Computed values

Experiment gives unstrained VO2 (monoclinic, P21/c) a density of 4.65 g/cm³ (X-ray density). Within DFT (r2SCAN), VO2 [I4/mmm] (-1% biaxial strain in the (100) plane) is found to have a cell parameter along the c axis of 5.735 Å, a ρ of 1.968 g/cm3, an average nearest-neighbor distance of 1.766 Å, a min. V–1NN distance of 1.764 Å, a first-shell V bond distance (max.) of 1.774 Å and an out-of-plane strain normal to (100) of 1.583 %.

tetragonal O6RuSnSr2 [I4/m] (-1.2% [100] uniaxial strain) was studied in DFT-PBE (remark: not the ground state), where its cell parameter along the c axis equals 8.220 Å, its ρ equals 6.208 g/cm3, its average nearest-neighbor distance equals 2.130 Å, its min. O–1NN distance equals 1.993 Å, its first-shell O bond distance (max.) equals 2.117 Å and its average Poisson strain equals 0.352 %.

tetragonal Br2CsIPb [P4/mmm] (-0.8% (100) biaxial strain) was studied in DFT-PBEsol, where its cell parameter along the c axis equals 6.233 Å, its ρ equals 4.858 g/cm3, its average nearest-neighbor distance equals 3.208 Å, its min. Pb–1NN distance equals 2.917 Å, its first-shell Pb bond distance (max.) equals 3.116 Å and its out-of-plane strain normal to (100) equals 0.199 %.

Within DFT (r2SCAN), In3AlO6 [R3] (+1% biaxial strain in the (11-20) plane) is found to have a cell parameter along the c axis of 14.22 Å, a ρ of 6.635 g/cm3, an average nearest-neighbor distance of 1.998 Å, a min. In–1NN distance of 2.107 Å, a first-shell In bond distance (max.) of 2.304 Å and an out-of-plane strain normal to (11-20) of -0.813 %.

In the lab, Se (R-3) shows a = 11.362, c = 4.429 Å (diffraction). Within r2SCAN+D3(BJ), rhombohedral selenium [R-3] (remark: doubtful) is found to have a cell parameter along the c axis of 4.482 Å.

Within DFT-PBEsol, trigonal Nb3O9Pb2Sn [P-3m1] (+2% [11-20] uniaxial strain) is found to have a cell parameter along the c axis of 6.866 Å, a ρ of 8.041 g/cm3, an average nearest-neighbor distance of 2.171 Å, a min. O–1NN distance of 2.013 Å, a first-shell O bond distance (max.) of 2.023 Å and an average Poisson strain of -0.865 %.

Within DFT (r2SCAN), MgHg4S5 [I-4] (-1.5% uniaxial strain along [110]) is found to have a cell parameter along the c axis of 5.932 Å, a ρ of 6.480 g/cm3, an average nearest-neighbor distance of 2.505 Å, a min. S–1NN distance of 2.445 Å, a first-shell S bond distance (max.) of 2.577 Å and an average Poisson strain of 0.604 %.

In experiments on unstrained Mo2Ni3P (MgZn2 type, P63/mmc), a = 4.688, c = 7.601 Å (X-ray diffraction) and the density is 9.15 g/cm³ (X-ray density, X-ray diffraction). Within DFT-PBEsol, hexagonal Mo2Ni3P [P63/mmc] (-0.75% (10-10) biaxial strain) is found to have a cell parameter along the c axis of 7.260 Å, a ρ of 9.556 g/cm3, an average nearest-neighbor distance of 2.396 Å, a min. P–1NN distance of 2.270 Å, a first-shell P bond distance (max.) of 2.278 Å and an out-of-plane strain normal to (10-10) of 0.699 %.